Benchmark for C5H6BrNO4S (P21/c)

Volume
- calculated, r2SCAN+rVV10: 11.17 Å³/atom
- lab: 11.81 Å³/atom (185 K, diffraction)